DFT results

Within PBEsol, a Ge dopant on a Bi site in Al1 Bi2 Hf1 Tl1 (#115) (1 in 10) is found to have an a-axis lattice constant of 4.141 Å, a cell parameter along the c axis of 8.847 Å, an avg. dopant–NN distance (6 neighbors) of 2.731 Å and a per-atom volume change ΔV/V0 of -1.999 %.
A P dopant on a Te site in HfTe2 (hafnium ditelluride) (#164) (1 in 18) was studied in PBE+D3(BJ), where its a-axis lattice constant equals 3.877 Å, its cell parameter along the c axis equals 6.511 Å, its avg. dopant–NN distance (3 neighbors) equals 2.519 Å and its per-atom volume change ΔV/V0 equals -1.183 %.
Within r²SCAN, chalcopyrite magnesium silicon arsenide is found to have an a-axis lattice constant of 5.911 Å, a cell parameter along the c axis of 10.70 Å, a ρ_calc of 3.593 g/cm3, an avg. NN distance rNN of 2.424 Å and a separation of the closest pair of atoms of 2.360 Å. Measurements on it find a = 5.908, c = 10.6 Å.
Within r²SCAN, Al1 B1 N1 Sb1 (#160) is found to have an a-axis lattice constant of 3.411 Å and a cell parameter along the c axis of 17.32 Å.
Within LDA, an In dopant on a Ge site (site 4 of 6) in Ge6 Pb1 Sn1 (#156) (1 in 24) is found to have an a-axis lattice constant of 4.158 Å, a cell parameter along the c axis of 13.78 Å, an avg. dopant–NN distance (4 neighbors) of 2.604 Å and a per-atom volume change ΔV/V0 of 0.958 %.
Ag3 Li1 (#139) was studied in PBEsol, where its a-axis lattice constant equals 3.987 Å, its cell parameter along the c axis equals 8.040 Å, its ρ_calc equals 8.588 g/cm3, its avg. NN distance rNN equals 2.819 Å and its separation of the closest pair of atoms equals 2.819 Å.
Ba2Zr2N3F3 (P-4m2) was studied in PBE, where its a-axis lattice constant equals 4.279 Å and its cell parameter along the c axis equals 8.866 Å.
Within PBE, CdSe (P63/mmc) is found to have an a-axis lattice constant of 4.064 Å, a cell parameter along the c axis of 6.697 Å, a ρ_calc of 6.637 g/cm3, an avg. NN distance rNN of 2.882 Å and a separation of the closest pair of atoms of 2.882 Å. Measurements on CdSe (cadmoselite, wurtzite type, P63mc) find a density of 5.66 g/cm³ (X-ray density).
Al substituting for Zn (next to 1 Se and 3 Te) in CdZnSeTe (Cm) (16.7% Al) was studied in r²SCAN, where its a-axis lattice constant equals 22.66 Å, its unit cell dimension b equals 4.347 Å, its cell parameter along the c axis equals 7.529 Å, its avg. dopant–NN distance (4 neighbors) equals 2.604 Å and its per-atom volume change ΔV/V0 equals 1.742 %.
Hf1 N6 Ti3 Zr2 (#156) was studied in PBE, where its a-axis lattice constant equals 3.134 Å and its cell parameter along the c axis equals 15.26 Å.
Within r²SCAN, Bi substituting for Sn (next to 6 S) in TiSn3S7Se (Cm) (1 in 6) is found to have an a-axis lattice constant of 12.55 Å, a unit cell dimension b of 7.441 Å, a cell parameter along the c axis of 7.351 Å, an avg. dopant–NN distance (6 neighbors) of 2.719 Å and a per-atom volume change ΔV/V0 of 1.990 %.
Within PBEsol, Ag1 Co1 Cu1 In1 (#156) is found to have an a-axis lattice constant of 4.978 Å, a cell parameter along the c axis of 9.113 Å, a ρ_calc of 8.793 g/cm3, an avg. NN distance rNN of 2.574 Å and an average distance from In to its 9 nearest neighbors of 2.749 Å.
Within PBE+D3(BJ), a W dopant on a Mo site in 2H-molybdenum disulfide (#194) (under +0.75% of biaxial strain in the (0001) plane, 1 in 8) is found to have an a-axis lattice constant of 3.173 Å, a cell parameter along the c axis of 12.07 Å, an avg. dopant–NN distance (6 neighbors) of 2.405 Å and a per-atom volume change ΔV/V0 of 0.051 %.
TaSnS3Se (Pm) was studied in PBE+D3(BJ), where its a-axis lattice constant equals 5.764 Å, its unit cell dimension b equals 3.561 Å, its cell parameter along the c axis equals 6.525 Å, its ρ_calc equals 5.887 g/cm3, its avg. NN distance rNN equals 2.494 Å and its conventional unit cell angle β equals 90.41 degrees.
Within PBEsol, Co3 Fe3 Si2 (#160) is found to have an a-axis lattice constant of 3.919 Å and a cell parameter along the c axis of 19.21 Å.
ordered Hf0.5Zr0.5O2 (#11) was studied in PBEsol, where its a-axis lattice constant equals 5.161 Å, its unit cell dimension b equals 3.575 Å, its cell parameter along the c axis equals 7.149 Å, its ρ_calc equals 8.403 g/cm3, its avg. NN distance rNN equals 2.069 Å and its conventional unit cell angle β equals 90.00 degrees.
A Fe dopant on a Pt site in Cs2PtI6 (cesium platinum iodide) (#225) (1 in 4) was studied in r²SCAN, where its a-axis lattice constant equals 11.54 Å, its avg. dopant–NN distance (6 neighbors) equals 2.791 Å and its per-atom volume change ΔV/V0 equals -0.815 %.
Within PBEsol, a Ti dopant on a Zr site in rock-salt zirconium nitride (#225) (1 in 16) is found to have an a-axis lattice constant of 4.534 Å, an avg. dopant–NN distance (6 neighbors) of 2.222 Å and a per-atom volume change ΔV/V0 of -1.152 %.
Within PBE, ordered SnS1.75Se0.25 (#160) is found to have an a-axis lattice constant of 7.532 Å and a cell parameter along the c axis of 18.22 Å.
Within PBE, L11 PtPd is found to have an a-axis lattice constant of 2.788 Å, a cell parameter along the c axis of 13.71 Å, a ρ_calc of 16.26 g/cm3, an avg. NN distance rNN of 2.788 Å and a separation of the closest pair of atoms of 2.788 Å.
Within r²SCAN, Ge substituting for Al (next to 3 Al and 11 Li) in Li5Al4 (C2/m) (1 in 32) is found to have an a-axis lattice constant of 7.706 Å, a unit cell dimension b of 4.444 Å, a cell parameter along the c axis of 8.386 Å, an avg. dopant–NN distance (14 neighbors) of 2.928 Å and a per-atom volume change ΔV/V0 of -0.336 %.
A sheet of MoO3 was studied in PBEsol, where its a-axis lattice constant equals 3.678 Å, its unit cell dimension b equals 3.855 Å and its out-of-plane distance between the outermost atoms equals 6.271 Å.
Within PBEsol, Ti substituting for In (site 1 of 3) in ScInN2 (P3m1) (1 in 9) is found to have an a-axis lattice constant of 3.224 Å, a cell parameter along the c axis of 15.62 Å, an avg. dopant–NN distance (6 neighbors) of 2.177 Å and a per-atom volume change ΔV/V0 of -1.311 %.
Within PBE, a 2D form of As1 Br1 Zn2 is found to have an a-axis lattice constant of 4.161 Å and an out-of-plane distance between the outermost atoms of 3.653 Å.
Within r²SCAN, a S dopant on a N site (site 3 of 5) in Al3 Ga3 N5 P1 (#156) (1 in 15) is found to have an a-axis lattice constant of 3.295 Å, a cell parameter along the c axis of 16.26 Å, an avg. dopant–NN distance (4 neighbors) of 2.322 Å and a per-atom volume change ΔV/V0 of 4.151 %.
Within r²SCAN, a Si dopant on an Al site (next to 6 Ni) in Al6 Cu1 Ni2 Pt1 (#156) (1 in 18) is found to have an a-axis lattice constant of 4.085 Å, a cell parameter along the c axis of 9.938 Å, an avg. dopant–NN distance (6 neighbors) of 2.400 Å and a per-atom volume change ΔV/V0 of -0.696 %.
A Cl dopant on a C site (site 3 of 3) in C3 Hf3 N1 Zr1 (#160) (1 in 12) was studied in PBEsol, where its a-axis lattice constant equals 3.278 Å, its cell parameter along the c axis equals 32.01 Å, its avg. dopant–NN distance (6 neighbors) equals 2.482 Å and its per-atom volume change ΔV/V0 equals 2.213 %.
Cd substituting for Sb (site 2 of 2) in beta-Sb2Te3 (C2/m) (1 in 12) was studied in PBEsol (remark: doubtful: the k-mesh, or the interpolation on it, may be too coarse), where its a-axis lattice constant equals 7.571 Å, its unit cell dimension b equals 22.18 Å and its cell parameter along the c axis equals 4.378 Å.
Within PBEsol, Zn substituting for As (8-fold site) in YCuAs2 (P4/nmm) (1 in 16) is found to have an a-axis lattice constant of 3.862 Å, a cell parameter along the c axis of 9.699 Å, an avg. dopant–NN distance (8 neighbors) of 2.881 Å and a per-atom volume change ΔV/V0 of -0.159 %.
zircon-type scandium phosphate (#141) was studied in PBE, where its a-axis lattice constant equals 6.673 Å, its cell parameter along the c axis equals 5.822 Å, its ρ_calc equals 3.585 g/cm3, its avg. NN distance rNN equals 1.659 Å and its average distance from P to its 4 nearest neighbors equals 1.553 Å. Experiment gives it a = 6.573, c = 5.792 Å (powder X-ray diffraction) and a density of 3.7 g/cm³ (tetragonal).
Ga2S2Te (I41md) was studied in PBEsol, where its a-axis lattice constant equals 7.084 Å and its cell parameter along the c axis equals 10.16 Å.
A N dopant on an O site (4-fold site) in ordered Sn0.5Si0.5O2 (#65) (3.12% N) was studied in r²SCAN, where its a-axis lattice constant equals 6.256 Å, its unit cell dimension b equals 6.436 Å, its cell parameter along the c axis equals 2.950 Å, its avg. dopant–NN distance (4 neighbors) equals 2.059 Å and its per-atom volume change ΔV/V0 equals 0.466 %.